First-principles data

compound & symmetry & case & lab value & functional & computed band gap [eV] \\
\hline
8H-SiC & P63mc & at 7.5 GPa & SiC (8-layer polytype, P63mc) at ambient pressure: band gap = 2.8 eV (optical) & GFN1-xTB (tight binding) & 2.14 \\
TiSe & P4/mmm & - & - & v2-sregTM & 0.00 \\